DFT results

crystal	symmetry	case	theory	volume [A^3/atom]	experiment
antiperovskite Ba₃SnO	-	(001) biaxial strain, ε = -1.5%	PBEsol	30.7	unstrained Ba3SnO (Pm-3m): volume 32.34 Å³/atom (diffraction)
Zr₄GaB	P4/mcc	at a pressure of 10 GPa	r2SCAN	17.2	-
Cu₂CdGeSe₂Te₂	Fmm2	uniaxially strained by -2.4% along [100]	r2SCAN	25.6	-
LaCeCu₂Ge₂	P6̄m2	-	PBEsol	20.4	-
MgCd₃S₂Se₂	Fmm2	-	r2SCAN	26.4	-
BaLa₂MgS₅	I4/mcm	-	r2SCAN	25.0	-
AgCuIn₂S₄	Ama2	-	PBEsol	22.2	-
In₂Al₂PAs₃	P3m1	-	vdW-DF-C09	25.3	-
TaMn₂In	P4/mmm	spin polarization neglected	r2SCAN	14.8	-
RuNb₃CrN₅	Imm2	-	SevenNet-l3i5 (machine-learned potential)	10.8	-
antiferrodistortive strontium titanate	-	(110) biaxial strain, ε = +0.75%	PBEsol	11.9	unstrained SrTiO3 (I4/mcm): volume 11.84 Å³/atom (diffraction)
In₃Al₂Sb₅	C2/m	-	PBEsol	25.7	-
C₄Br₄S₃	P1̄	at a pressure of 1 GPa	rVV10	21.1	-
LiVRuSi	F4̄3m	-	HSE06	12.2	-
AgAlTiSe₄	I4̄	-	optB88-vdW	26.6	-
CS₁₄	R3̄m	(0001) biaxial strain, ε = +1.5%	r2SCAN+D3(BJ)	26.1	unstrained CS14 (R-3m): volume 25.30 Å³/atom (diffraction)